We ran r2SCAN+U on BaVF4 (Cmc21) and found that its shear modulus μ is 26 GPa and its elastic modulus (E) is 67 GPa.
When Cu3 La2 Na1 O6 (P4/mmm) is calculated with hybrid DFT (HSE06), the largest atomic magnetic moment is 0.67 μB, the saturation magnetic polarisation Js is 0.00 T and the ferromagnetic stabilization energy relative to the lowest competing magnetic order is -167 meV per magnetic atom.
When H1 O8 Se2 Tl3 (C2/m) is calculated with hybrid DFT (HSE06), the calculated band gap is 5.0 eV.
We ran DFT (r2SCAN) on ScIn(BO3)2 (R-3) and found that its incompressibility is 175 GPa.
We ran DFT (r2SCAN) on FeIn2Te4 (Pmn21) and found that its cell volume per atom is 35 Å³ per atom.
We ran DFT (r2SCAN) on rhombohedral arsenous iodide (R-3) and found that its shear modulus μ is 4 GPa and its elastic modulus (E) is 10 GPa.
We ran r2SCAN+rVV10 on Ni1 Se6 Sn1 Y2 (P2_1/m) and found that its largest atomic magnetic moment is 1.37 μB, its saturation magnetic polarisation Js is 0.00 T and its ferromagnetic stabilization energy relative to the lowest competing magnetic order is -42 meV per magnetic atom.
When Ge2 O6 Re1 (P-31m) (double counting: following, kelvin: 600) is calculated with r2SCAN+DMFT at 600 K, paramagnetic, the energy gap from paramagnetic DMFT is 1.9 eV, the DMFT long-time local moment along one axis in the paramagnetic state, maximum over sites is 2.69 μB and the largest equal-time local moment along one axis in DMFT is 2.89 μB.
When N6 Ti3 W1 (R3) is calculated with DFT (r2SCAN), the calculated band gap is 1.3 eV.
We ran DFT (r2SCAN) on dititanium trioxide (Immm) and found that its enthalpy of formation is -3.2 eV atom⁻¹. In experiments on Ti2O3 (R-3c), the formation enthalpy is -1521 kJ/mol (298 K, Kubaschewski thermochemical tables).
We ran DFT (r2SCAN) on ZrTiMn2Ge2 (P-62m) and found that its shear modulus μ is 77 GPa and its elastic modulus (E) is 189 GPa.
We ran PBEsol+DMFT at 600 K with a fixed double counting, paramagnetic on Co4 Ni7 Zn1 (P4/mmm) (double counting: fixed, kelvin: 600) and found that its energy gap from paramagnetic DMFT is 0.0 eV, its effective mass enhancement from dynamical mean-field theory is 2.30, its γ_DMFT per f.u. is 216.4 mJ/(mol K²), its DMFT long-time local moment along one axis in the paramagnetic state, maximum over sites is 1.10 μB and its largest equal-time local moment along one axis in DMFT is 1.69 μB.
We ran r2SCAN+rVV10 on Au1 O1 Sb1 (P2_1/m) and found that its enthalpy of formation is -0.8 eV atom⁻¹.
We ran r2SCAN+rVV10 on the (331) face of vacancy-ordered double perovskite cesium hexabromostannate(IV) (Fm-3m) and found that its surface energy is 0.2 J m⁻².
When Heusler Co2MnGe is calculated with DFT (r2SCAN), the incompressibility is 212 GPa.
We ran r2SCAN+U on Cu3 O4 Pd1 (Fmmm) and found that its ρ is 6.67 g cm⁻³ and its ΔE vs. competing phases is 8 meV/atom.
When ε-diiron nitride is calculated with PBEsol+DMFT at 600 K, the spectral weight on magnetic ions normalised to the total at the poorer edge of the DMFT energy gap, assigned 0 if there is no gap or a broad band sets it is 0.00 %.
When In2 Mg1 Sb2 (R-3m) is calculated with r2SCAN+rVV10, the ρ is 5.56 g cm⁻³, the ΔE vs. competing phases is 73 meV/atom, the cohesive energy Ec is 2.74 eV atom⁻¹ and the density of states at the Fermi level is 0.12 per eV per atom.
When AuIn2GaO5 (P-3m1) is calculated with DFT (r2SCAN), the net magnetization is 0.0 Bohr magnetons per atom.
We ran DFT (r2SCAN) on Ge5 Mn3 Ni24 (R-3m) (remark: the magnetic order is undecided) and found that its net magnetization is 0.6 Bohr magnetons per atom.
When NbGe6 (P-1) is calculated with DFT (r2SCAN), the ρ is 6.17 g cm⁻³, the ΔE vs. competing phases is 103 meV/atom, the cohesive energy Ec is 4.28 eV atom⁻¹ and the density of states at the Fermi level is 0.15 per eV per atom.
When I1 Te2 Tl5 (I4/mcm) is calculated with r2SCAN+rVV10, the ρ is 8.49 g cm⁻³, the ΔE vs. competing phases is -18 meV/atom and the cohesive energy Ec is 2.73 eV atom⁻¹.
When Ge2 In3 (Cmcm) is calculated with DFT (r2SCAN), the cell volume per atom is 26 Å³ per atom.
We ran r2SCAN+rVV10 on Ge2SeS (P21/m) and found that its cell volume per atom is 22 Å³ per atom.